DFT results

[PBE+D3(BJ)] CdI2, sheet, two layers, turned 180°, I over I: E_vac − E_CBM = 3.93 eV
[PBE] Sc₄GaYN₆ (P2/c), 2 + 2 superlattice: effective mass of electrons = 0.31 m₀
[BLYP+D3] GaInS₂, two-dimensional (2D) nanosheet, two layers, turned 180°, S over In (remark: doubtful): E_vac − E_CBM = 4.45 eV
[PBE] Ni₂PdPt₃CoFe (Pmm2), 1 + 1 superlattice: net magnetic moment μ = 1.00 μ_B/atom
[PBE] Na2TaNbO6 (R3): V/N = 12.3 Å³/atom
[SevenNet-l3i5 (machine-learned potential)] Fe2Ni2Co (P4/m), 1 + 1 superlattice: V/N = 11.1 Å³/atom
[AM05] V₂NbHfTa₂C₄ (Pc), 2 + 2 superlattice (remark: doubtful: it includes the strain energy of another functional's geometry): formation energy per atom = -0.59 eV atom⁻¹
[HSE06] ScSbTe₃, two-dimensional (2D) nanosheet: calculated lowest direct bandgap = 1.414 eV
[PET-OMat-S (machine-learned potential)] Al₂Pt₂SrBa (Pmm2), 2 + 2 superlattice: formation energy per atom = -0.76 eV atom⁻¹
[PBE+D3(BJ)] MnBi2Te4, sheet, two layers, turned 180°, Te over Bi: largest local magnetic moment (spin contribution) = 4.168 Bohr magnetons, interlayer binding energy E_b of the two sheets = 0.429 J m⁻²
[HSE06+D3(BJ)] CeLaCl₆ (P6̄) (remark: doubtful): calculated band gap = 4.09 eV
[optB88-vdW] MoZr₂HfC₄ (Cm): formation energy per atom = -0.37 eV atom⁻¹
[PBEsol] CuAu-type InCuS₂: lattice parameter a = 3.899 Å, unit-cell edge length c = 5.442 Å, density = 4.867 g/cm^3, average nearest-neighbour interatomic distance = 2.332 Å, mean nearest-neighbour (NN) distance of copper for a coordination number of 4 = 2.282 Å [measured: a = 3.932, c = 5.498 Å (single crystal, single-crystal X-ray diffraction); InCuS2 (chalcopyrite, I-42d): density = 4.75 g/cm³]
[PBEsol] CdPb₃S₄ (R3̄m): hole effective mass (harmonic mean over directions) = 0.285 m₀
[WC] ThPS (P4/nmm) (remark: doubtful: the cells may differ in a second way, such as a distortion that only some of them made, so their differences needn't come from the stated change): near-Fermi-level density of states (DOS, window half-width ≈ 0.4 eV) = 0.334 states/eV per atom
[PBEsol] SnPbSi2Ge4 (P3m1), 2 + 2 superlattice: density = 5.486 g/cm^3, average nearest-neighbour interatomic distance = 2.482 Å, lattice parameter a = 4.147 Å, unit-cell edge length c = 27.34 Å, mean nearest-neighbour (NN) distance of tin for a coordination number of 4 = 2.585 Å, mean nearest-neighbour (NN) distance of lead for a coordination number of 4 = 2.633 Å